{"compound": "monoclinic W2MoTe6", "space_group": "C2/m", "method": "rev-vdW-DF2", "computed band gap [eV]": 0.0}
{"compound": "K2MgZrSe3S", "space_group": "C2/m", "system": "C2/m order with 50% unlike pairs", "method": "r2SCAN", "computed band gap [eV]": 1.2}
{"compound": "tetragonal Mo2NiCo", "space_group": "P4/mmm", "method": "r2SCAN", "remark": "doubtful", "computed band gap [eV]": 0.0}
{"compound": "tetragonal Ca2Ni2O5", "space_group": "P4/mmm", "system": "(110) in-plane biaxial strain of +3.6%", "method": "WC", "computed band gap [eV]": 0.0}
{"compound": "AsTe2", "space_group": "C2/m", "system": "-3% uniaxial strain along [100]", "method": "HSE06+D3(BJ)", "remark": "doubtful: the k-points may have missed a band edge, or a crossing of bands", "computed band gap [eV]": 0.4}
{"compound": "GaSb", "space_group": "Pa-3", "observed": "GaSb (zinc blende, F-43m): band gap 0.81 eV (0 K, temperature-dependent photoluminescence)", "method": "HSE06", "computed band gap [eV]": 0.0}
{"compound": "orthorhombic scandium niobate", "space_group": "Cmmm", "system": "under uniaxial strain of -1.6% in the [100] direction", "observed": "unstrained ScNbO4 (monoclinic wolframite-type, P2/c): band gap 4.8 eV (powder, UV-vis diffuse reflectance)", "method": "GW (G₀W₀@r²SCAN)", "computed band gap [eV]": 3.7}
{"compound": "triclinic C6H6N2O2Te", "space_group": "P-1", "system": "(001) in-plane biaxial strain of -1%", "method": "r²SCAN+rVV10+SOC", "computed band gap [eV]": 2.3}
{"compound": "trigonal barium tetragermanate", "space_group": "P321", "system": "(11-20) in-plane biaxial strain of +1.6%", "method": "PBEsol", "computed band gap [eV]": 3.2}
{"compound": "monoclinic CuHg2AlSe4", "space_group": "Cm", "method": "WC", "computed band gap [eV]": 0.0}
{"compound": "monoclinic Na4MgSi2Se6", "space_group": "C2", "system": "-3% strain along the [100] axis, no transverse cell relaxation", "observed": "unstrained Na4MgSi2Se6 (monoclinic, C2): band gap 2.85 eV", "method": "HSE06", "computed band gap [eV]": 3.7}
{"compound": "orthorhombic calcium scandate", "space_group": "Pnma", "system": "under 20 GPa", "method": "ωB97X", "computed band gap [eV]": 10.5}